formula & space group & system & functional & remark & result & measured \\
\hline
SnWMoS6 & - & sheet & HSE & - & calculated widest gap near the Fermi level 0.984 eV; calculated gap between filled and empty levels 0.984 eV & - \\
CuAu-ordered copper indium sulfide & - & tellurium at the indium position, site fraction 1/8 & HSE & - & calculated widest gap near the Fermi level 0.697 eV; calculated gap between filled and empty levels 0.697 eV; net spin moment of the cell 1 μB; largest spin moment on one atom 0.340 μB & undoped CuInS2 (chalcopyrite): band gap = 1.5 eV (direct, rounded value) \\
La$_2$YLuO$_6$ & R3 & - & HSE & - & calculated widest gap near the Fermi level 5.446 eV; calculated gap between filled and empty levels 5.446 eV & - \\
trigonal Cd6SSeTe4 & P3m1 & - & DD-RSH-CAM & - & calculated widest gap near the Fermi level 1.358 eV; calculated gap between filled and empty levels 1.358 eV & - \\
indium tantalate & Cmmm & neutral vacant oxygen site (next to 1 In and 2 Ta), supercell of 24 atoms & LC-ωPBE & - & calculated widest gap near the Fermi level 7.522 eV; calculated gap between filled and empty levels 7.522 eV & - \\
anatase (titanium dioxide) & - & gold at the titanium position, site fraction 1/10 & HSE & doubtful & calculated widest gap near the Fermi level 1.738 eV & undoped TiO2 (anatase, I41/amd): band gap = 3.2 eV \\
Hg3ZrSe2Cl6 & P21/c & Ga substituting for Hg (site 1 of 2), 1 in 6 & HSE06+D3(BJ) & - & calculated widest gap near the Fermi level 1.678 eV; calculated gap between filled and empty levels 0.753 eV; net spin moment of the cell 1 μB; largest spin moment on one atom 0.266 μB & - \\
tetragonal STO & I4/mcm & platinum at the titanium position, site fraction 1/8 & HSE & - & calculated widest gap near the Fermi level 3.306 eV; calculated gap between filled and empty levels 3.306 eV & undoped SrTiO3 (perovskite, I4/mcm): band gap = 3.22 eV (single crystal, 8 K, photoluminescence) \\